According to r2SCAN+rVV10, zircon-type EuAsO4 has a density of 5.91 g/cm³, a formation energy with respect to competing phases of 26 meV per atom and an E_coh per atom of 5.16 eV per atom.

According to r2SCAN, La5Ni2Sn (I4/mcm) has a density of 6.80 g/cm³, an E_coh per atom of 4.44 eV per atom and a total DOS at the Fermi energy of 0.781 per eV per atom.

At the r2SCAN+D3 level, RbCH4(HF2) (Cmc21) shows a density of 2.37 g/cm³ and a formation energy with respect to competing phases of 18 meV per atom.

At the r2SCAN+rVV10 level, CsMgAs (P63/mmc) shows a net magnetization of 0.00 μB/atom.

According to r2SCAN, Na5Mg3Mn2Se10 (C2/m) has a Se p contribution to the DOS at the Fermi level of 96 %.

At the r2SCAN level, Ti3Te (Fm-3m) shows a formation energy per atom of -0.18 eV per atom.

At the G0W0 with the Bethe-Salpeter equation (from r2SCAN) level, (N2S3)(AsF6)2 (P1) shows a computed optical bandgap at the G0W0/BSE level of 3.74 eV, a lowest G₀W₀-BSE excitation energy at Q = 0 of 3.74 eV and a computed exciton binding energy included in the optical gap of 1.93 eV.

According to r2SCAN+rVV10, KHSO4 (P21/c) has a V/N of 13.0 Å3/atom. Measurements on KHSO4 (Pbca) find a volume of 13.95 Å³/atom (diffraction).

At the PBE level, RuGa2 (P6222) shows a formation energy per atom of -0.37 eV per atom. Experiment gives RuGa2 (Fddd) a formation enthalpy of -123 kJ/mol (powder, high-temperature direct synthesis calorimetry).

At the r2SCAN level, GdAuAl2 (Cmcm) shows a formation energy per atom of -0.70 eV per atom.

According to HSE06, LiPO3 (Pbcm) has a computed band gap of 7.87 eV.

At the r2SCAN level, Be4SiN4 (P-4m2) shows a density of 2.97 g/cm³ and an E_coh per atom of 5.55 eV per atom.

At the r2SCAN level, CuMg2Mn3O8 (Cm) shows a maximum on-site magnetic moment of 3.27 Bohr magnetons, a magnetisation μ_0M of 0.81 T and a ferromagnetic stabilization energy relative to the lowest competing magnetic order of 2.2 meV per magnetic atom.

According to r2SCAN, CsLi2Ga2Sn2 (R-3m) has a V/N of 26.3 Å3/atom.

At the r2SCAN level, BaHg2Sn2 (P4/nmm) shows a net magnetization of 0.00 μB/atom.

According to HSE06, KAlH4 (P42/nmc) has a net magnetization of 0.00 μB/atom.

At the HSE06 level, NaLiSe (Pnma) shows a V/N of 19.5 Å3/atom.

According to PBE, KPO3 (Cmc21) has a density of 2.28 g/cm³, a formation energy with respect to competing phases of 14 meV per atom and an E_coh per atom of 4.99 eV per atom. When KPO3 (phase not stated) is measured, the density is 2.39 g/cm³.

At the r2SCAN+rVV10 level, Bi2Cd2Zr3S11 (P-3m1) shows a bulk elastic modulus of 39 GPa.

According to r2SCAN, Mn6FeOsIr2 (I41md) has a maximum on-site magnetic moment of 3.65 Bohr magnetons, a magnetisation μ_0M of 0.00 T, a magnitude of the spin polarization at the Fermi level of 0.0 % and a ferromagnetic stabilization energy relative to the lowest competing magnetic order of -354 meV per magnetic atom.

At the r2SCAN level, ZrBC (Cmcm) shows a density of 5.85 g/cm³, a formation energy with respect to competing phases of 146 meV per atom, an E_coh per atom of 7.22 eV per atom and a total DOS at the Fermi energy of 0.34 per eV per atom.

According to r2SCAN, matlockite-type PbBrF has a V/N of 22.5 Å3/atom. In the lab, PbBrF (P4/nmm) shows a volume of 22.10 Å³/atom (diffraction).

According to PBE, LuNiP (Pnma) has a V/N of 15.3 Å3/atom.

According to r2SCAN, LiSrCaAu (F-43m) has a V/N of 27.6 Å3/atom.